{"formula": "Nb7LaO19", "sg": "No. 150", "xc": "r²SCAN", "formation energy [eV per atom]": -3.01}
{"formula": "Ru16AlCa7O48", "sg": "No. 8", "xc": "r²SCAN", "formation energy [eV per atom]": -1.62}
{"formula": "SnTiO4", "sg": "No. 109", "case": "spin-restricted", "xc": "r2SCAN+U+rVV10", "formation energy [eV per atom]": -2.61}
{"formula": "Ga2RhHf", "sg": "No. 63", "xc": "r²SCAN", "formation energy [eV per atom]": -0.72}
{"formula": "InSc3S6", "sg": "No. 146", "xc": "r²SCAN", "formation energy [eV per atom]": -1.79}
{"formula": "Ti8MgCa7Te8O48", "sg": "No. 149", "xc": "r2SCANh", "formation energy [eV per atom]": -2.42}
{"formula": "CrHf7O16", "sg": "P1", "xc": "MS2", "formation energy [eV per atom]": -3.34}
{"formula": "PtZrSc", "sg": "No. 62", "xc": "r²SCAN", "formation energy [eV per atom]": -0.94}
{"formula": "MoTiC2", "sg": "No. 166", "xc": "r²SCAN", "formation energy [eV per atom]": -0.52}
{"formula": "HgCs2F", "sg": "No. 12", "xc": "r2SCAN+rVV10", "formation energy [eV per atom]": -1.53}
{"formula": "In2Hf6N", "sg": "No. 164", "xc": "r²SCAN", "formation energy [eV per atom]": -0.58}
{"formula": "ordered Mg0.4Cd0.6Se", "sg": "No. 119", "xc": "r2SCAN+rVV10", "formation energy [eV per atom]": -1.02}
{"formula": "Ca2ZnO3", "sg": "Cmc21", "xc": "r²SCAN", "formation energy [eV per atom]": -2.59}
{"formula": "ordered AgAlTe0.125S1.875", "sg": "No. 5", "xc": "r²SCAN", "formation energy [eV per atom]": -0.88}
{"formula": "β-Al3Y", "sg": "No. 166", "xc": "PBEsol", "formation energy [eV per atom]": -0.45, "measured": "Al3Y (P63/mmc): formation enthalpy -185.6 kJ/mol, or -0.4809 eV/atom (Calvet calorimetry)"}
{"formula": "InSe", "sg": "No. 58", "xc": "r²SCAN", "formation energy [eV per atom]": -0.65, "measured": "InSe (R3m): formation enthalpy -118 kJ/mol (powder, 298 K, standard enthalpy from Barin's thermochemical tables)"}
{"formula": "HfCuCsTe3", "sg": "No. 11", "xc": "r2SCAN+rVV10", "formation energy [eV per atom]": -0.93}
{"formula": "WNa4O5", "sg": "No. 2", "xc": "r2SCAN+rVV10", "formation energy [eV per atom]": -2.21}
{"formula": "Ca16Cr15VO48", "sg": "P-1", "xc": "r2SCAN+U", "formation energy [eV per atom]": -2.67}
{"formula": "Ge7PF32", "sg": "I-43m", "xc": "optB86b-vdW", "formation energy [eV per atom]": -2.37}
{"formula": "V15NbZn24O64", "sg": "No. 8", "xc": "r²SCAN", "formation energy [eV per atom]": -2.16}
{"formula": "NH7F4", "sg": "No. 161", "xc": "r2SCAN+rVV10", "formation energy [eV per atom]": -1.37}
{"formula": "Cu63Ir", "sg": "No. 225", "case": "spin-restricted", "xc": "r²SCAN", "formation energy [eV per atom]": 0.00}
{"formula": "Ag2S3", "sg": "Fdd2", "xc": "r²SCAN", "formation energy [eV per atom]": 0.00}